Simulation summary

PET-OMat-S (machine-learned potential) predicts that Fe2Co5 (space group I4/mmm) (remark: without LO-TO splitting) has a top optical phonon of 285 cm⁻¹. GFN1-xTB (tight binding) gives WZrS2Se2 (space group Pm) (remark: doubtful: it relaxed to a cell whose proportions differ from the given one's by over 8%; without LO-TO splitting) a top optical phonon of 365 cm⁻¹. In experiments on unstrained NaF (Fm-3m), the highest zone-centre phonon is 250.5 cm⁻¹. DFT-PBE predicts that rock-salt NaF (space group Fm-3m) (-1% biaxial strain in the (111) plane) (remark: without LO-TO splitting) has a top optical phonon of 238 cm⁻¹. DFT-PBE gives CaAgAs (space group P63/mmc, No. 194) (remark: without LO-TO splitting) a top optical phonon of 224 cm⁻¹. Measurements on InN (F-43m) find a highest zone-centre phonon of 457 cm⁻¹ (film, Raman scattering). DFT-PBE gives rock-salt indium nitride (space group Fm-3m, No. 225) (remark: without LO-TO splitting) a top optical phonon of 265 cm⁻¹. SevenNet-0 (machine-learned potential) gives WMoO4 (space group Pnc2) (remark: doubtful: it relaxed to a cell whose proportions differ from the given one's by over 8%; without LO-TO splitting) a top optical phonon of 746 cm⁻¹. DFT-PBEsol gives a sheet of HfSSe (+1% biaxial strain in its plane) (remark: without LO-TO splitting) a top optical phonon of 303 cm⁻¹. As measured, BaZrO3 (Pm-3m) has a highest zone-centre phonon of 516 cm⁻¹ (cubic perovskite, single crystal, infrared reflectivity with Kramers-Kronig analysis). DFT-PBEsol gives cubic BaZrO3 (space group Pm-3m) (started as Pm-3m) (remark: without LO-TO splitting) a top optical phonon of 502 cm⁻¹.